SrMgAg2 (R-3m)
functional: DFT (r2SCAN)
average volume per atom: 26 Å^3/atom

tetragonal ordered AlP₀.₄As₀.₆ (I4̄m2)
functional: PET-OMat-S (machine-learned potential)
average volume per atom: 22 Å^3/atom

cubic ordered Hf₀.₅Ti₀.₅W₂ (F4̄3m)
functional: DFT (PBEsol)
average volume per atom: 17 Å^3/atom

wurtzite silicon carbide, uniaxially strained by -1.2% along [11̄00]
functional: SevenNet-l3i5 (machine-learned potential)
average volume per atom: 10 Å^3/atom
measured: unstrained SiC (P63mc): volume = 10.34 Å³/atom (diffraction)

K2NaInI4 (P2/m), +1.5% uniaxial strain along [010]
functional: DFT (PBEsol)
average volume per atom: 40 Å^3/atom

rhombohedral RuAg₄ (R3̄m)
functional: rMS-RPBEl
average volume per atom: 16 Å^3/atom

orthorhombic lanthanum oxysulfide (Pnnm)
functional: DFT (PBEsol)
average volume per atom: 19 Å^3/atom
measured: La2O2S (P-3m1): volume = 19.70 Å³/atom (diffraction)

monoclinic TiGaTa₂C₄ (P2/m)
functional: PET-MAD-S 1.6 (machine-learned potential)
average volume per atom: 11 Å^3/atom